Simulation summary

HSE gives AgSbSe in Pnma (-1.6% strain applied along the [001] axis) a computed direct band gap of 0.680 eV.

Measurements on unstrained Mn2N (orthorhombic, Pbcn) find an ordered moment of 1.6 μB (for Mn, 120 K). r²SCAN gives Mn2N in Pnnm (+2% biaxial strain in the (001) plane, other dimensions held) an average DOS within approximately ±0.2 eV of the Fermi level of 0.486 states/eV per atom, a degree of spin polarisation around EF of 13.47 %, a maximum spin magnetic moment on a single atom of 2.744 μ_B, a strain energy Es of 11.34 meV per atom and a mean in-plane stress (negative in compression) of 8.869 GPa.

r²SCAN gives Ga₄In₃PAs₆ in R3m a computed direct band gap of 0.220 eV.

GGA-PBEsol gives FeMn in P4/mmm (remark: doubtful) a V/N of 10.1 Å^3/atom.

GGA-PBEsol predicts that TaAu₃S₃Te in R3m (remark: doubtful) has an average high-frequency dielectric constant of 8.220 and a direction-averaged n(0) of 2.867.

N12 predicts that Ni₂Si₃ in P4̄c2 (remark: doubtful: it includes the strain energy of another functional's geometry) has a formation energy from the elements of -0.40 eV atom⁻¹.

PET-OMAD-S (machine-learned potential) gives Ag3TlZrS4 in P-43m an elastic stiffness constant C11 of 62.60 GPa, an elastic stiffness constant C12 of 28.91 GPa and an elastic stiffness constant C44 of -0.41 GPa.

GGA-PBEsol predicts that BiSn₂SbTe₅ in P1 (ordered P1 structure with 33% unlike-atom pairs) has an energy relative to the ordered Cm structure of 0.519 meV per atom.

GFN1-xTB (tight binding) gives Al₂GaAs₃ in P3m1 (under biaxial strain of +3.6% in the (0001) plane) a V/N of 23.5 Å^3/atom.

r²SCAN predicts that VY₃O₆ in R3 (remark: doubtful: the run may have ended in a false, metastable or unconverged electronic or spin state) has an average DOS within approximately ±0.2 eV of the Fermi level of 0.535 states/eV per atom and a degree of spin polarisation around EF of 100 %.

optB88-vdW gives NiPtCo₄ in Pmm2 an average DOS within approximately ±0.2 eV of the Fermi level of 1.093 states/eV per atom, a degree of spin polarisation around EF of -66.06 % and a maximum spin magnetic moment on a single atom of 1.676 μ_B.

HSE gives Ag₃Ni₅ in Cmmm (keeping the Ni₅Cu₃ lattice) (remark: doubtful: it relaxed to a cell whose proportions differ from the given one's by over 8%) an average DOS within approximately ±0.2 eV of the Fermi level of 0.251 states/eV per atom, a degree of spin polarisation around EF of -17.53 % and a maximum spin magnetic moment on a single atom of 0.901 μ_B.

PBEsol+DMFT predicts that Mn2Pd3Al in P4mm has a computed band gap of 0.00 eV.

GW (G₀W₀@r2SCAN) predicts that TaLi₇O₆ in R3 (under biaxial strain of -0.5% in the (101̄0) plane) has a computed band gap of 7.00 eV.

vdW-DF-C09 predicts that HgPbBaO₂Cl₂ in Cm (keeping the BaPbHgO₂Br₂ lattice) has a directionally averaged hole effective mass (harmonic mean) of 2.478 m_0.

Experimentally, C28H30O2S2 (P-1) has a volume of 9.95 Å³/atom (293 K, diffraction). r2SCAN+D3(BJ) gives C₂₈H₃₀O₂S₂ in P1̄ a V/N of 9.2 Å^3/atom.

PET-MAD-S 1.6 (machine-learned potential) predicts that InAl3BSb5 in R3m has a bulk modulus of 53 GPa.

GGA-PBEsol predicts that Bi₂PrLi₃ in P3̄m1 has an average DOS within approximately ±0.2 eV of the Fermi level of 1.382 states/eV per atom, a degree of spin polarisation around EF of 94.58 % and a maximum spin magnetic moment on a single atom of 2.023 μ_B.

GGA-PBEsol gives CdZn₃Mg₄Se₈ in C2 (+1.5% strain applied along the [001] axis) an average electron effective mass of 0.14 m_0.

r2SCAN+D3(BJ) predicts that C₆H₂F₂N₂O in P2₁2₁2₁ has a formation energy from the elements of -0.20 eV atom⁻¹.

AM05 predicts that HfSiO₄ in I4₁/amd (-1% strain applied along the [001] axis) has a directionally averaged hole effective mass (harmonic mean) of 2.194 m_0, a strain energy Es of 1.426 meV per atom and a longitudinal stress in uniaxial tension (+) or compression (−) of -4.110 GPa.

GW (G₀W₀@PBEsol) gives BaAl2Zr2O8 in P-3 a computed band gap of 6.04 eV.

HSE predicts that Cu₃Al₃SeS₅ in P31m has an average electron effective mass of 0.32 m_0.

PET-OMat-S (machine-learned potential) gives Cu₂PdSi in I4/mmm an elastic stiffness constant C11 of 155.7 GPa, an elastic stiffness constant C12 of 187.9 GPa, an elastic stiffness constant C13 of 117.5 GPa, an elastic stiffness constant C33 of 193.1 GPa and an elastic stiffness constant C44 of 53.26 GPa.

GGA-PBEsol predicts that Cr₅Y₃O₁₂ in Ia3̄d (remark: without LO-TO splitting) has a highest-frequency Γ mode without LO–TO splitting of 669 cm-1.

LAK predicts that TaCsSb₂O₈ in C2/m has an absorption edge at α = 10 μm⁻¹ of 4.301 eV, a R at 589 nm of 9.248 %, a n at 589 nm of 1.874, a k at 589 nm of 0.000, a n at 193 nm of 1.851 and a k at 193 nm of 0.769.

GGA-PBEsol gives Zr2Pt7 in C2/m a formation energy from the elements of -0.75 eV atom⁻¹.

GGA-PBEsol predicts that RbSbF₄ in C2 (remark: without LO-TO splitting) has a highest-frequency Γ mode without LO–TO splitting of 477 cm-1.

r²SCAN predicts that ZrMnZn3Hg in R3m (+0.8% uniaxial strain along [0001]) has a magnetization M of 0.33 μB/atom.

vdW-DF-C09 predicts that BaRh3Zn2 in P6/mmm (-1.2% biaxial strain in the (0001) plane) (remark: doubtful: the average over energy may be far from the value at the Fermi level itself, and can even change the other way) has an average DOS within approximately ±0.2 eV of the Fermi level of 1.149 states/eV per atom.

LAK gives Sr4PbTe5 in I4/mmm a directionally averaged hole effective mass (harmonic mean) of 0.246 m_0.

rev-vdW-DF2 gives Mo₃TiSe₂Te₆ in P3m1 (under biaxial strain of -0.5% in the (0001) plane) an average DOS within approximately ±0.4 eV of the Fermi level of 0.350 states/eV per atom, a strain energy Es of 0.629 meV per atom and a mean in-plane stress (negative in compression) of -0.720 GPa.